Q: What does PBE+D3(BJ) give for tetradymite-type Sb2SeTe2 (space group R-3m) (+0.75% biaxial strain in the (0001) plane)?
A: The volume is 29.9 Å³ per atom.
Experiment gives unstrained Sb2SeTe2 (R-3m) a volume of 30.32 Å³/atom (302 K, diffraction).

Q: What does PBE give for fcc Ta?
A: The volume is 18.8 Å³ per atom.
When Ta (P-421m) is measured, the volume is 18.41 Å³/atom (diffraction).

Q: What does PET-OMat-S (machine-learned potential) give for Ga₄PAsSb₂ (space group Pm)?
A: The volume is 25.9 Å³ per atom.

Q: What does MACE-MPA-0 (machine-learned potential) give for strontium lanthanum iron oxide (SrLaFe₂O₆) (space group P4/mmm) (-1% strain applied along the [001] axis)?
A: The volume is 12.2 Å³ per atom.

Q: What does PBEsol give for RuFe (space group Pm-3m)?
A: The volume is 12.3 Å³ per atom.

Q: What does LDA give for Li₂SO₃ (space group Cc)?
A: The volume is 10.0 Å³ per atom.

Task: estimate the LDA result for As₃Se₂S (space group P3̄m1) (at 10 gigapascals).
Answer: volume 18.2 Å³ per atom

Q: What does SevenNet-0 (machine-learned potential) give for aluminum tantalum oxide (AlTaO₄) (space group P2/c)?
A: The volume is 10.3 Å³ per atom.
In the lab, AlTaO4 (C2/m) shows a volume of 11.73 Å³/atom (diffraction).